GaIn2Na3O6 (P-31m, no. 162), uniaxial strain ∥ [0001]: +2%; GW (G₀W₀@r2SCAN); calculated Eg (direct) 4.018 eV
BiNaS2 (R-3m, no. 166), with the lattice vectors of CuBiS2; WC; calculated Eg (direct) 1.786 eV [experimental value: BiNaS2 (alloy, Fm-3m): band gap = 1.4 eV (nanostructure, optical absorption)]
černýite (SnCdCu2S4), uniaxial strain ∥ [001]: -1.2%; PBE0; calculated Eg (direct) 1.835 eV; elastic strain energy 0.416 meV atom⁻¹; uniaxial tensile stress (negative in compression) -0.507 GPa [experimental value: unstrained SnCdCu2S4 (tetragonal, I-42m): band gap = 1.4 eV]
ordered Ba0.5Sr0.5ScS3 (Cm, no. 8); PBEsol; calculated Eg (direct) 2.058 eV
GaB3As3Bi (P3m1, no. 156); HSE06; calculated Eg (direct) 0.694 eV; harmonic average of the effective mass of holes over crystal directions 0.214 m₀; arithmetic mean of the Voigt and Reuss shear moduli 83.14 GPa; E_Hill 196.0 GPa; C11 217.1 GPa; C12 44.57 GPa
ScGeSbSe4 (R3m, no. 160); HSE06; calculated Eg (direct) 0.466 eV
ordered Mg0.2Cd0.8Te (I-4m2, no. 119), ε_biax = -3% in the (001) plane; r2SCANh; calculated Eg (direct) 1.952 eV; elastic strain energy 8.491 meV atom⁻¹; mean in-plane stress (negative in compression) -1.338 GPa
HgAu2SiS4 (I-42m, no. 121); HSE06; calculated Eg (direct) 0.755 eV
LiGeF3 (R3m, no. 160); LDA; calculated Eg (direct) 4.675 eV
GaBP2 (P-4m2, no. 115), under an applied pressure of 2 GPa; HSE06; calculated Eg (direct) 1.415 eV
MgGeP2 (Pna2_1, no. 33); HSE06; calculated Eg (direct) 2.399 eV [experimental value: MgGeP2 (sphalerite, F-43m): band gap = 2.0 eV]
Pb4Cd2S3Se3 (C2/m); GW (G₀W₀@r2SCAN); calculated Eg (direct) 1.222 eV
Ga2GeTe (I-42d, no. 122), ε_biax = +2% in the (001) plane; HSE06; calculated Eg (direct) 0.761 eV; elastic strain energy 5.777 meV atom⁻¹; mean in-plane stress (negative in compression) 1.679 GPa
Lu2O2Te (P-3m1, no. 164), (10-10) biaxial strain, ε∥ = +1%, ε⊥ = 0; SCAN+rVV10; calculated Eg (direct) 0.495 eV
GaPSSe3 (P1), +1.5% biaxial strain in the (001) plane, other dimensions held; HISS; calculated Eg (direct) 3.410 eV
LaCoPoO6 (P312); r2SCAN; calculated Eg (direct) 1.523 eV
TaAgO3 (R-3c, no. 167); DD-RSH-CAM; calculated Eg (direct) 4.470 eV
Tl2MgSiTe4 (I-42m, no. 121), uniaxial strain ∥ [100]: +3%; HSE06; calculated Eg (direct) 1.211 eV; elastic strain energy 2.036 meV atom⁻¹; uniaxial tensile stress (negative in compression) 0.649 GPa
SrBi2O4 (C2/m), +2% uniaxial strain along [001]; r2SCAN+D3(BJ); calculated Eg (direct) 3.222 eV
CaBaSbBr (R-3m, no. 166); HSE06; calculated Eg (direct) 2.673 eV
2H-AlCuO2, (11-20) biaxial strain, ε∥ = +2%, ε⊥ = 0; HSE06; calculated Eg (direct) 3.965 eV
α-PbO2-type SnO2 (Pbcn); HSE06; calculated Eg (direct) 3.135 eV [experimental value: SnO2 (Pbcn): band gap = 3.74 eV (film, optical transmission)]
ordered AlP0.5As0.25Sb0.25 (P-4m2, no. 115); r2SCAN+D4; calculated Eg (direct) 1.227 eV
CaBa2O3 (C2/c, no. 15); r2SCAN; calculated Eg (direct) 3.724 eV
MgTiRhTl (F-43m); HSE06; calculated Eg (direct) 1.546 eV; harmonic average of the effective mass of holes over crystal directions 0.719 m₀
Cd2SiSeS3 (P1, no. 1), with the lattice vectors of Hg2SiSeS3; HSE06; calculated Eg (direct) 3.007 eV
wurtzite GaP (P63mc), +1.6% uniaxial strain along [11-20]; HSE06; calculated Eg (direct) 2.028 eV [experimental value: GaP (wurtzite, P63mc): band gap = 2.13 eV (nanostructure, 4 K)]
ZnMg2O3 (Cc, no. 9), ε_biax = -1.2% in the (001) plane; AM05; calculated Eg (direct) 2.566 eV
Ba2LiNS (P4/mmm, no. 123); HSE06 (remark: doubtful); calculated Eg (direct) 0.791 eV
LaCoH6 (R-3m); LDA; calculated Eg (direct) 1.724 eV
AgBiW2O8 (I-4); r2SCAN; calculated Eg (direct) 2.850 eV
Ag2RbFrTe2 (P-3m1, no. 164); HISS; calculated Eg (direct) 1.536 eV